{"compound": "SrGeF", "space_group": "R-3m", "method": "PBEsol+D3(BJ)", "theoretical lowest direct band-gap energy E_dir [eV]": 0.443}
{"compound": "SnIBr2", "space_group": "C2/m", "system": "-3% biaxial strain parallel to (001), zero out-of-plane strain", "method": "r2SCANh", "theoretical lowest direct band-gap energy E_dir [eV]": 3.106}
{"compound": "Pb3ZnS4", "space_group": "Pmn21", "system": "in the Pb3SnS4 lattice", "method": "HSE06 hybrid DFT", "theoretical lowest direct band-gap energy E_dir [eV]": 1.769}
{"compound": "WTeO6", "space_group": "Cmmm", "system": "under biaxial strain of +0.8% in the (100) plane", "method": "PBE0@PBE", "theoretical lowest direct band-gap energy E_dir [eV]": 3.417}
{"compound": "C2HgN2Se2", "space_group": "C2/m", "method": "HSE06+D3", "theoretical lowest direct band-gap energy E_dir [eV]": 3.132, "direction-averaged hole mass m_h (harmonic mean) [mₑ]": 1.124}
{"compound": "KH", "space_group": "Fm-3m", "method": "GW (G0W0 from PBE)", "theoretical lowest direct band-gap energy E_dir [eV]": 5.950}
{"compound": "K2ScTlCl6", "space_group": "R3", "method": "r2SCANh", "theoretical lowest direct band-gap energy E_dir [eV]": 4.731}
{"compound": "BaLuCuS2Se", "space_group": "Cmcm", "system": "in the BaLaCuS2Se lattice", "method": "SCAN0", "theoretical lowest direct band-gap energy E_dir [eV]": 3.097}
{"compound": "BaSrAu2O8", "space_group": "P1", "method": "HSE06 hybrid DFT", "theoretical lowest direct band-gap energy E_dir [eV]": 2.097}
{"compound": "PdSiSe", "space_group": "Pca21", "system": "on the lattice of PdSiS", "method": "HSE12", "theoretical lowest direct band-gap energy E_dir [eV]": 1.453}
{"compound": "Y5Ga3N8", "space_group": "C222", "system": "in the Sc5Ga3N8 lattice", "method": "r2SCAN meta-GGA", "theoretical lowest direct band-gap energy E_dir [eV]": 1.113}
{"compound": "silver aluminate (AgAlO2)", "space_group": "Pna21", "method": "PBEsol+D3(BJ)", "theoretical lowest direct band-gap energy E_dir [eV]": 0.998}
{"compound": "LaSc3As4Se4", "space_group": "Pm", "system": "+2.25% biaxial strain parallel to (010), zero out-of-plane strain", "method": "evGW0@r2SCAN", "theoretical lowest direct band-gap energy E_dir [eV]": 0.982}
{"compound": "magnesium gallium selenide (MgGa2Se4)", "space_group": "P-42m", "system": "in the MgIn2Se4 lattice", "method": "TPSSh", "theoretical lowest direct band-gap energy E_dir [eV]": 1.565, "experimental value": "unstrained MgGa2Se4 (defect chalcopyrite-like, tetragonal, I-4): band gap = 2.96 eV (powder, 300 K, UV-Vis-NIR diffuse reflectance)"}
{"compound": "NaMgBiI6", "space_group": "P312", "method": "HSE06 hybrid DFT", "theoretical lowest direct band-gap energy E_dir [eV]": 3.536, "direction-averaged hole mass m_h (harmonic mean) [mₑ]": 1.363}
{"compound": "carbon ditelluride (CTe2)", "space_group": "Pbcn", "method": "GW (G0W0 from r2SCAN)", "theoretical lowest direct band-gap energy E_dir [eV]": 2.364}
{"compound": "RbTlZn2As2", "space_group": "P-3m1", "method": "DFT-LDA", "theoretical lowest direct band-gap energy E_dir [eV]": 0.320}
{"compound": "ordered Ge1.5Si1.5N4", "space_group": "R3", "system": "uniaxial strain ε = -3% along [0001]", "method": "GW (G0W0 from r2SCAN)", "theoretical lowest direct band-gap energy E_dir [eV]": 5.193}
{"compound": "K2HgSiTe4", "space_group": "I-42m", "method": "PBE0", "theoretical lowest direct band-gap energy E_dir [eV]": 2.350}
{"compound": "SnTe2", "space_group": "Pa-3", "system": "-1.5% biaxial strain in the (111) plane", "method": "HLE17", "theoretical lowest direct band-gap energy E_dir [eV]": 0.343}
{"compound": "hafnium trisulfide (HfS3)", "space_group": "P21/m", "system": "uniaxial strain ε = +3% along [100]", "method": "r2SCAN+D3(BJ)", "theoretical lowest direct band-gap energy E_dir [eV]": 1.478, "experimental value": "HfS3 (monoclinic ZrSe3-type, P21/m): smallest direct gap = 2.3 eV (nanostructure, UV-vis-NIR absorption)"}
{"compound": "Hg3MgS2Se2", "space_group": "Cmm2", "method": "r2SCAN meta-GGA", "theoretical lowest direct band-gap energy E_dir [eV]": 0.481}
{"compound": "InAl3PAs3", "space_group": "Pmm2", "system": "uniaxial strain ε = -1.6% along [001]", "method": "HSE06 hybrid DFT", "theoretical lowest direct band-gap energy E_dir [eV]": 1.970, "E_strained − E_unstrained [meV/atom]": 1.381, "longitudinal stress in uniaxial tension (+) or compression (−) [GPa]": -1.150}
{"compound": "Ag4Ge2S4TeSe", "space_group": "Cm", "system": "-1% biaxial strain in the (001) plane", "method": "r2SCAN meta-GGA", "theoretical lowest direct band-gap energy E_dir [eV]": 0.816}
{"compound": "AlAsSSe3", "space_group": "P1", "system": "uniaxial ε_[010] = +1.6%, ε_⊥ = 0", "method": "HSE06 hybrid DFT", "theoretical lowest direct band-gap energy E_dir [eV]": 2.148, "E_strained − E_unstrained [meV/atom]": 0.670, "longitudinal stress in uniaxial tension (+) or compression (−) [GPa]": 0.485}
{"compound": "chlorogermane (GeH3Cl)", "space_group": "Cmc21", "method": "HSE12", "theoretical lowest direct band-gap energy E_dir [eV]": 6.677, "direction-averaged hole mass m_h (harmonic mean) [mₑ]": 1.533}
{"compound": "BeAs2", "space_group": "C2/c", "system": "under biaxial strain of +0.8% in the (001) plane", "method": "HSE06 hybrid DFT", "theoretical lowest direct band-gap energy E_dir [eV]": 1.050, "direction-averaged hole mass m_h (harmonic mean) [mₑ]": 0.216, "E_strained − E_unstrained [meV/atom]": 1.094, "avg. in-plane stress (+ = tension) [GPa]": 1.194}
{"compound": "Xe", "space_group": "P63/mmc", "system": "at 4 GPa", "method": "HISS", "theoretical lowest direct band-gap energy E_dir [eV]": 8.123, "experimental value": "Xe (Fm-3m) at ambient pressure: optical gap = 8.37 eV (n=1 exciton in vacuum-ultraviolet absorption)"}
{"compound": "C4H5F3O3", "space_group": "P-1", "method": "TPSSh", "theoretical lowest direct band-gap energy E_dir [eV]": 6.360}
{"compound": "chalcopyrite copper aluminum disulfide", "space_group": "I-42d", "method": "HSE06 hybrid DFT", "theoretical lowest direct band-gap energy E_dir [eV]": 3.200, "direction-averaged hole mass m_h (harmonic mean) [mₑ]": 0.789, "experimental value": "band gap = 3.49 eV (chalcopyrite, direct), hole mass = 1.1 m_e (single crystal, heavy holes, topmost valence band V1, from exciton translation mass 1.0-1.3, exciton reflectivity analysis)"}
{"compound": "Ga5P2As3", "space_group": "I-4m2", "method": "B3PW91", "theoretical lowest direct band-gap energy E_dir [eV]": 2.042, "experimental value": "GaAs0.6P0.4 (alloy, F-43m): band gap = 1.91 eV (300 K)"}
{"compound": "C18H16Cl2N4Pd", "space_group": "P-1", "method": "r2SCAN+D3(BJ)", "theoretical lowest direct band-gap energy E_dir [eV]": 2.774}